- MgCd3Zn2Se6 in P3m1, under biaxial strain of +2.4% in the (11-20) plane: r2SCAN (remark: without LO-TO splitting) highest zone-center phonon frequency 300 cm⁻¹
- ZrWIr6 in P-6m2: PBEsol (remark: without LO-TO splitting) highest zone-center phonon frequency 246 cm⁻¹
- La2NiP2 in I4/mmm, under biaxial strain of +1.5% in the (100) plane: HSE06 (remark: without LO-TO splitting) highest zone-center phonon frequency 376 cm⁻¹
- In2Al2P3As in R3m, under biaxial strain of +3% in the (0001) plane: PET-OMAD-S (machine-learned potential) (remark: without LO-TO splitting) highest zone-center phonon frequency 423 cm⁻¹
- hexagonal diamond Si, under biaxial strain of +2% in the (11-20) plane: HSE06 (remark: without LO-TO splitting) highest zone-center phonon frequency 513 cm⁻¹ [observed: unstrained Si (4-layer polytype, P63/mmc): highest zone-centre phonon 516 cm⁻¹ (powder, Raman at room temperature)]
- A15 V3Al: r2SCAN (remark: without LO-TO splitting) highest zone-center phonon frequency 360 cm⁻¹
- tetragonal ZrOS in P4/nmm: r2SCAN (remark: without LO-TO splitting) highest zone-center phonon frequency 572 cm⁻¹
- Zr2N2Se in P63/mmc, +1% biaxial strain in the (0001) plane, other dimensions held: HSE06 (remark: without LO-TO splitting) highest zone-center phonon frequency 669 cm⁻¹
- InAl4P3Sb2 in R3m: PET-OMAD-S (machine-learned potential) (remark: without LO-TO splitting) highest zone-center phonon frequency 422 cm⁻¹
- TaNi2Al in Fm-3m, under biaxial strain of +1% in the (001) plane: PBEsol (remark: without LO-TO splitting) highest zone-center phonon frequency 311 cm⁻¹
- Lu3InC2F4 in Cm: PBEsol (remark: without LO-TO splitting) highest zone-center phonon frequency 595 cm⁻¹
- TiMnNiAl in F-43m: r2SCAN (remark: without LO-TO splitting) highest zone-center phonon frequency 349 cm⁻¹
- V3N in P6322: PBEsol (remark: without LO-TO splitting) highest zone-center phonon frequency 713 cm⁻¹
- SeTe2 in P1, under biaxial strain of +0.5% in the (001) plane: LDA (remark: without LO-TO splitting) highest zone-center phonon frequency 160 cm⁻¹
- B6P2AsSb3 in P3m1, -2.4% biaxial strain parallel to (10-10), zero out-of-plane strain: PBEsol (remark: without LO-TO splitting) highest zone-center phonon frequency 797 cm⁻¹
- BaSnF6 in Fm-3m, under biaxial strain of -0.8% in the (001) plane: PBEsol+D3 (remark: without LO-TO splitting) highest zone-center phonon frequency 586 cm⁻¹
- ZrSnSe4 in C2/m, on the lattice of ZrTiSe4: rVV10 (remark: without LO-TO splitting) highest zone-center phonon frequency 246 cm⁻¹
- Sn3C in Imm2: PBEsol (remark: without LO-TO splitting) highest zone-center phonon frequency 1473 cm⁻¹
- RbKAuSb in P21/m: BEEF-vdW (remark: without LO-TO splitting) highest zone-center phonon frequency 157 cm⁻¹
- CdZnTe2 in P-4m2: Stillinger-Weber (force field) (remark: without LO-TO splitting) highest zone-center phonon frequency 268 cm⁻¹
- TaZr2Mn in Immm, keeping the TaNb2Mn lattice: PBEsol (remark: without LO-TO splitting) highest zone-center phonon frequency 287 cm⁻¹
- Li3N in Pm-3m: r2SCAN (remark: without LO-TO splitting) highest zone-center phonon frequency 679 cm⁻¹
- Y4NS3 in Cmmm: HSE06 (remark: without LO-TO splitting) highest zone-center phonon frequency 351 cm⁻¹
- Ti2Bi in I4/mmm, +1% biaxial strain in the (100) plane: PBEsol (remark: without LO-TO splitting) highest zone-center phonon frequency 277 cm⁻¹